RPBE gives WAl2 in Cmmm an electronic DOS in a window of about ±0.2 eV centered on the Fermi energy of 0.655 states/eV per atom.
r2SCAN predicts that NaCdO₂ in P4/mmm has an electronic DOS in a window of about ±0.2 eV centered on the Fermi energy of 0.947 states/eV per atom and an average Fermi velocity of 1.989 10⁵ m/s.
PBEsol predicts that SnZn₂Ag in F4̄3m (remark: doubtful: the k-mesh, or the interpolation on it, may be too coarse) has an electronic DOS in a window of about ±0.2 eV centered on the Fermi energy of 0.462 states/eV per atom.
PBEsol predicts that CrMn3Ge4 in R3 (-3.6% uniaxial strain along [0001], other dimensions held) has an electronic DOS in a window of about ±0.2 eV centered on the Fermi energy of 0.769 states/eV per atom, a spin polarization near the Fermi level of 6.02 % and a largest atomic spin magnetic moment of 1.804 Bohr magnetons.
PW91 gives TlAuGe in P6₃mc an electronic DOS in a window of about ±0.2 eV centered on the Fermi energy of 0.485 states/eV per atom.
PBEsol gives NaInB2C2 in P-3m1 (at 1.5 GPa) an electronic DOS in a window of about ±0.2 eV centered on the Fermi energy of 0.238 states/eV per atom.
PBE predicts that AsAlNSb in P3m1 has an electronic DOS in a window of about ±0.2 eV centered on the Fermi energy of 0.142 states/eV per atom.
vdW-DF-C09 predicts that CaCu5-type LaCo5 in P6/mmm (+2.4% biaxial strain in the (11-20) plane) has an electronic DOS in a window of about ±0.2 eV centered on the Fermi energy of 1.576 states/eV per atom, a spin polarization near the Fermi level of -76.71 % and a largest atomic spin magnetic moment of 1.388 Bohr magnetons. Measurements on unstrained LaCo5 (P6/mmm) find an ordered moment of 1.76 μB (for Co, 293 K, time-of-flight neutron powder diffraction).